Compound; Symmetry; System; Theory; Phonon contribution to the thermal conductivity along c at 300 K (Peierls–Boltzmann equation, GGA-PBEsol) [W/mK]; measured
chalcopyrite zinc germanium phosphide; -; temperature: 300; DFT (PBEsol); 40.67; thermal conductivity 36 W/(m K) (along c, 300 K)
tetragonal In2TeSe2; I4_1md, No. 109; temperature: 300; DFT (PBEsol); 0.52; -
orthorhombic Cu3TaTe2Se2; Cmm2, No. 35; temperature: 300; DFT (PBEsol); 4.39; -
rhombohedral Ca2TeS; R3m, No. 160; temperature: 300, grain: 20; DFT (PBEsol); 0.80; -
ordoñezite (zinc antimonate); -; temperature: 300, grain: 50; DFT (PBEsol); 16.42; -
orthorhombic MgAl2GeN4; Pmn2_1, No. 31; temperature: 300; DFT (PBEsol); 81.13; -
rhombohedral MgHgTeSe; R3m, No. 160; temperature: 300; DFT (PBEsol); 1.37; -
Lu3Sb5O12; I-43m; temperature: 300, grain: 20; DFT (PBEsol); 1.22; -
chalcopyrite MgSiAs2; I-42d; temperature: 300; DFT (PBEsol); 10.85; -
cubic magnesium telluride; F-43m, No. 216; temperature: 300; DFT (PBEsol); 10.73; -
trigonal AgScSe2; P-3m1, No. 164; temperature: 300; DFT (PBEsol); 0.88; -
chalcopyrite cadmium silicon arsenide; -; temperature: 300; DFT (PBEsol); 5.89; -
AgAlTe2; I-42d; temperature: 300, grain: 20; DFT (PBEsol); 2.04; -
tetragonal barium triselenide; P-42_1m, No. 113; temperature: 300; DFT (PBEsol); 1.12; thermal conductivity 1.07 W/(m K) (polycrystal, 295 K, total thermal conductivity of a semiconductor)
CdSbS2Br; C2/m; temperature: 300; DFT (PBEsol); 0.57; -
trigonal SrMg2Bi2; P-3m1, No. 164; temperature: 300; DFT (PBEsol); 4.39; -
tetragonal TiSn4O10; P-42_1m, No. 113; temperature: 300; DFT (PBEsol); 5.06; -
α-Ga4GeO8; C2/m, No. 12; temperature: 300, grain: 20; DFT (PBEsol); 11.38; -
tetragonal ZnBeTe2; P-4m2, No. 115; temperature: 300; DFT (PBEsol); 18.26; -
orthorhombic calcium titanate; -; temperature: 300; DFT (PBEsol); 3.18; thermal conductivity 4.06 W/(m K) (polycrystal, 95.2% dense, 320 K, less the electrons' part, laser flash)
trigonal CaMg2Bi2; P-3m1, No. 164; temperature: 300; DFT (PBEsol); 4.19; thermal conductivity 2.9 W/(m K) (polycrystal, 302 K, less the electrons' part)
Zr3Ni3Sb4; I-43d; temperature: 300; DFT (PBEsol); 4.54; thermal conductivity 4.3 W/(m K) (polycrystal, 295 K, measured total thermal conductivity)
tetragonal BeZnSi2As4; I-4, No. 82; temperature: 300; DFT (PBEsol); 31.70; -
ZnGa2GeN4; Pmn21; temperature: 300, grain: 20; DFT (PBEsol); 97.57; -